Simulation summary

DFT-PBEsol gives a (010)-cut slab of Ti₅TaCo₆ (about 12 Å thick ({110} on the underlying cubic axes)) a cell parameter a of 4.182 Å, a cell length b of 5.919 Å, an average nearest-neighbor distance of 2.491 Å and a height difference Δz between the highest and lowest atoms of 10.61 Å.
DFT (r2SCAN) predicts that NbTi₅Si₆ in Immm, No. 71 has a cell parameter a of 3.593 Å, a cell length b of 4.280 Å and a lattice constant c of 22.83 Å.
r²SCAN+D3(BJ) gives Ga-site Zn (ZnGa) (site 2 of 3) in In₃Ga₃S₂Te₄ in Cm, No. 8 (1 in 9) a cell parameter a of 18.72 Å, a cell length b of 4.019 Å, a lattice constant c of 10.26 Å, a mean dopant-site bond length (CN = 4) of 2.521 Å and a relative variation of the volume per atom of -0.949 %.
DFT (r2SCAN) gives Ge-site Al (AlGe) in D03 Fe₃Ge (1 in 8) a cell parameter a of 5.754 Å, a mean dopant-site bond length (CN = 8) of 2.505 Å and a relative variation of the volume per atom of 0.077 %.
DFT (r2SCAN) gives Ru₄CuAl₅ in P4/mmm, No. 123 a cell parameter a of 3.013 Å, a lattice constant c of 14.56 Å, a volumetric mass density of 7.572 g/cm3, an average nearest-neighbor distance of 2.554 Å and a closest atom–atom distance of 2.501 Å.
DFT (r2SCAN) predicts that Pt-site Ag (AgPt) (next to 8 Pt, 2 Sb and 2 Zn) in Pt₆ZnSb in P4/mmm, No. 123 (1 in 24) has a cell parameter a of 3.979 Å, a lattice constant c of 7.942 Å, a mean dopant-site bond length (CN = 12) of 2.838 Å and a relative variation of the volume per atom of 0.529 %.
DFT (r2SCAN) gives Hg₂Zn₄SeTe₅ in Cm, No. 8 a cell parameter a of 14.52 Å, a cell length b of 4.379 Å and a lattice constant c of 12.43 Å.
DFT-PBEsol gives Pd-site Fe (FePd) in Pd₂CuAl in I4/mmm, No. 139 (6.25% Fe) a cell parameter a of 3.978 Å, a lattice constant c of 6.733 Å, a mean dopant-site bond length (CN = 12) of 2.642 Å and a relative variation of the volume per atom of -0.596 %.
DFT (r2SCAN) gives Ni₅As₂ in Ibam, No. 72 a cell parameter a of 5.847 Å, a cell length b of 11.22 Å, a lattice constant c of 4.978 Å, a volumetric mass density of 9.014 g/cm3, an average nearest-neighbor distance of 2.339 Å and a closest atom–atom distance of 2.321 Å.
r²SCAN+D3(BJ) gives LaFAt₂ in R3m, No. 160 a cell parameter a of 4.319 Å and a lattice constant c of 24.53 Å.
DFT (r2SCAN) predicts that ordered KTa₀.₇₅Nb₀.₂₅O₃ in R3̄m, No. 166 has a cell parameter a of 5.645 Å and a lattice constant c of 27.66 Å.
DFT (r2SCAN) gives Sr₂AuZn₄Sn₃ in C222, No. 21 a cell parameter a of 6.332 Å, a cell length b of 6.343 Å and a lattice constant c of 11.47 Å.
DFT-PBEsol predicts that Co-site Pd (PdCo) in PuCo₂Si₂ in Fmmm, No. 69 (1 in 12) has a cell parameter a of 5.406 Å, a cell length b of 5.417 Å, a lattice constant c of 9.808 Å, a mean dopant-site bond length (CN = 4) of 2.371 Å and a relative variation of the volume per atom of 1.365 %.
DFT (r2SCAN) gives Mg₇Sc in Fm3̄m, No. 225 a cell parameter a of 9.035 Å.
HSE06+D3 predicts that HfS₃ in P2₁/m, No. 11 has a cell parameter a of 5.079 Å, a cell length b of 3.577 Å, a lattice constant c of 9.123 Å and a cell angle beta (conventional cell) of 96.84 degrees. When it is measured, a = 5.114, b = 3.608, c = 8.974 Å (monoclinic ZrSe3-type, powder XRD, on the paper's own axes).
DFT (r2SCAN) gives As-site Si (SiAs) in In₆AsSb₅ in C2, No. 5 (1 in 4) a cell parameter a of 6.477 Å, a cell length b of 19.41 Å, a lattice constant c of 6.473 Å, a mean dopant-site bond length (CN = 4) of 2.601 Å and a relative variation of the volume per atom of -0.554 %.
hybrid DFT (HSE06) gives K2PbO3 in Cmc21 a cell parameter a of 10.68 Å, a cell length b of 7.023 Å and a lattice constant c of 5.984 Å. In the lab, K2PbO3 (Cmc21) shows a = 10.64, b = 7.09, c = 5.98 Å (on the paper's own axes).
DFT (r2SCAN) predicts that Sc₈FeCu₂ in C2/m, No. 12 has a cell parameter a of 15.69 Å, a cell length b of 4.753 Å and a lattice constant c of 6.200 Å.
DFT (r2SCAN) predicts that Mg-site Sc (ScMg) in MgMoF₅ in C2/c, No. 15 (1 in 4) (remark: not the ground state) has a cell parameter a of 8.656 Å, a cell length b of 6.538 Å, a lattice constant c of 7.295 Å, a mean dopant-site bond length (CN = 5) of 2.011 Å and a relative variation of the volume per atom of 0.573 %.
DFT-PBEsol predicts that Co₈NiB₂Si₄ in I4̄2m, No. 121 has a cell parameter a of 8.477 Å and a lattice constant c of 4.102 Å.
DFT-PBEsol gives VNbO₄ in Cmm2, No. 35 a cell parameter a of 6.568 Å, a cell length b of 6.659 Å, a lattice constant c of 2.953 Å, a volumetric mass density of 5.344 g/cm3, an average nearest-neighbor distance of 1.950 Å and a closest atom–atom distance of 1.932 Å.
DFT (r2SCAN) gives Cu₃Si₂ in R3̄m, No. 166 a cell parameter a of 2.682 Å and a lattice constant c of 29.40 Å.
DFT-PBEsol gives Co-site Ga (GaCo) in CoNi₃Al₄ in C2/m, No. 12 (1 in 4) a cell parameter a of 5.736 Å, a cell length b of 11.46 Å, a lattice constant c of 2.882 Å, a mean dopant-site bond length (CN = 8) of 2.584 Å and a relative variation of the volume per atom of 1.904 %.
DFT (r2SCAN) gives Co-site Rh (RhCo) in a sheet of CoAlCl₆ (1 in 4) a cell parameter a of 5.891 Å, a height difference Δz between the highest and lowest atoms of 2.660 Å, a mean dopant-site bond length (CN = 6) of 2.343 Å and a ΔA_atom/A_atom of 0.983 %.